Measurements on SrZrO3 (Pnma) at ambient pressure find a volume of 13.79 Å³/atom (diffraction).
Q: What does GGA-PBE give for cubic SrZrO3 (at 5 GPa, starting from the Pm-3m structure)?
A: The V/N is 14.0 Å³ per atom.

Task: estimate the GGA-PBEsol result for tetragonal Cr1 N2 Zr1 (P4/mmm) (+1.5% isotropic strain within the (001) plane).
Answer: V/N 10.8 Å³ per atom

In the lab, unstrained Ge1 O2 (P42/mnm) shows a volume of 9.20 Å³/atom (diffraction).
Q: What does PET-MAD-S 1.6 (machine-learned potential) give for orthorhombic Ge1 O2 (C2221) (-1% isotropic strain within the (001) plane)?
A: The V/N is 15.9 Å³ per atom.

Task: estimate the GGA-PBEsol result for trigonal ordered Cd0.5Zn0.5S (P3m1) (+2.4% isotropic strain within the (0001) plane).
Answer: V/N 23.0 Å³ per atom